DFT results

| Compound | Space group | Case | observed | Functional | Remark | Result |
|---|---|---|---|---|---|---|
| PbSr4S5 (110) | I4/m | 6.7 Å film | - | BLYP | - | conduction band minimum below the vacuum level 1.12 eV |
| Al7AuLa2 | P4mm | - | - | DFT (PBEsol) | - | density of states within about 0.4 eV of the Fermi energy 0.404 states/eV per atom |
| lanarkite-type MoPb2O5 | - | point defect W_Mo, 25% W | undoped MoPb2O5 (C2/m): band gap = 4.25 eV (single crystal, optical absorption edge) | LC-ωPBE | doubtful: differences from other cells or methods may come from unequal k-meshes, smearings or other settings | calculated width of the largest electronic gap close to E_F 8.885 eV; calculated highest occupied to lowest unoccupied eigenvalue gap 8.885 eV |
| β-Zn3As2O6 | - | - | - | DFT (r2SCAN) | doubtful | effective mass of electrons 0.94 m_e |
| Fe6GeSi | P4/mmm | neutral Fe-on-Ge antisite, 32-atom cell | - | DFT (PBEsol) | - | average displacement of first-nearest-neighbor atoms away from the defect site 0.003 Å; displacement d_max of the most displaced host atom 0.025 Å |
| Ca2MnBr6 | - | neutral Ca vacancy in a sheet, 27-atom cell | - | DFT (PBEsol) | - | conduction band minimum below the vacuum level 5.99 eV |
| SnPd6La2 (10-10) | P-3m1 | 9.9 Å film | - | r²SCAN+SOC | - | electron work function 3.31 eV |
| HfTe3 | P21/m | - | - | r²SCAN+rVV10 | - | density of states within about 0.4 eV of the Fermi energy 0.277 states/eV per atom |
| AlRu2Mo (110) | P4/mmm | 8.4 Å film | - | DFT (PBEsol) | - | electron work function 4.85 eV |
| AuY8Ge5 | I-4 | point defect V_Y× (next to 1 Au and 2 Ge), 28-atom cell, from the pure elements | - | r²SCAN+SOC | doubtful: it includes the strain energy of another functional's geometry | E_form 2.78 eV |
| Ba2Y2Ge2O | I4/mmm | S substituting for O, 1 in 5 | - | DFT (r2SCAN) | - | lattice parameter along the a axis 4.780 Å; c-axis lattice parameter 17.46 Å; average bond length at the dopant site (4 nearest neighbors) 2.576 Å; ΔV/V (per-atom volumes) 3.241 % |
| MgWRh2 | P4/mmm | (110) surface, 8.1 Å film | - | DFT (r2SCAN) | - | density of states within about 0.2 eV of the Fermi energy 0.715 states/eV per atom |
| YNi4Sn6 | I-42m | (100) surface, 10.1 Å film | - | optPBE-vdW | doubtful: it includes the strain energy of another functional's geometry | surface energy per unit area 0.86 J m⁻² |
| Rh8Pt | - | (110) film, about 11 Å thick ({100} on the underlying cubic axes) | - | DFT (PBEsol) | - | electron work function 5.26 eV |
| SnAg3 | P63/mmc | - | SnAg3 (ε, Pmmn): formation enthalpy = -16.7 kJ/mol, or -0.0433 eV/atom (298 K, nominal composition Ag0.744Sn0.256, tin solution calorimetry) | hybrid DFT (HSE06) | doubtful: it includes the strain energy of another functional's geometry | formation energy -0.02 eV per atom |
| HoOH | F-43m | - | - | DFT (PBEsol) | - | volume 11.8 Å3/atom |
| Pd2Te3 (11-20) | R-3 | 10.6 Å film | - | BEEF-vdW | - | electron work function 5.13 eV |
| Al2CuAg3 (110) | P4mm | 6.4 Å film | - | DFT (PBEsol) | - | surface energy per unit area 1.10 J m⁻² |
| ordered BaS0.25Se0.75 | R-3m | point defect Se_S×, 32-atom cell, from the pure elements | - | PET-OMat-S (machine-learned potential) | - | E_form 0.08 eV |
| Sr2OTe | Cmcm | Br substituting for Te, 1 in 8 | - | DFT (PBEsol) | - | substitution energy 0.19 eV |
| ZnPd2Pt9 | P4/mmm | point defect V_Zn×, 48-atom cell, from the pure elements | - | SevenNet-l3i5 (machine-learned potential) | - | E_form 2.03 eV |
| RhClI2 | C2/m | atomically thin sheet, 2 layers | - | rVV10 | doubtful | hole conductivity effective mass (directional harmonic mean) 4.003 m_e |
| Ga2AgAu5 | I4/mcm | point defect Cu_Ag, 1 in 4 | - | DFT (r2SCAN) | - | density of states within about 0.4 eV of the Fermi energy 0.241 states/eV per atom |
| MgHfNi2Bi2 | I-42d | - | - | DFT (PBEsol) | - | elastic stiffness coefficient c44 51.84 GPa; polycrystalline Poisson's ratio ν (Hill average) 0.266; isotropic aggregate V_P 4.045 km/s; transverse elastic wave velocity in the polycrystal 2.285 km/s; Debye temperature from elastic constants 280.6 K |
| Cd3Zn5O8 | P3m1 | Ni substituting for Zn (site 5 of 5), 1 in 15 | - | SOGGA | doubtful: it includes the strain energy of another functional's geometry | substitution energy 2.31 eV |
| Mo5V3N8 | P-6m2 | - | - | HLE17 | - | density of states within about 0.4 eV of the Fermi energy 0.490 states/eV per atom |
| WZrBaN4 (100) | P21/m | 10.9 Å film | - | DFT (r2SCAN) | - | conduction band minimum below the vacuum level 3.08 eV |
| SnCu3 | I4/mmm | - | SnCu3 (ε): formation enthalpy = -30 kJ/mol | DFT (r2SCAN) | - | formation energy 0.07 eV per atom |
| ordered TaMoS3.5Te0.5 | P3m1 | point defect V_Mo× (site 2 of 2), 36-atom cell | - | DFT-LDA | - | density of states within about 0.4 eV of the Fermi energy 0.464 states/eV per atom |
| Ga3In3N5As | Cm | point defect S_N (site 4 of 5), 1 in 15 | - | HSE12s | - | density of states within about 0.4 eV of the Fermi energy 0.057 states/eV per atom |
| IrRu2 (10-10) | P-3m1 | 7.0 Å film | - | DFT-LDA | - | electron work function 5.10 eV |
| NiCo5 | P-62m | - | - | DFT (r2SCAN) | - | lattice parameter along the a axis 4.287 Å; c-axis lattice parameter 3.992 Å; ρ 9.235 g cm⁻³; mean NN distance 2.454 Å; minimum interatomic distance 2.454 Å |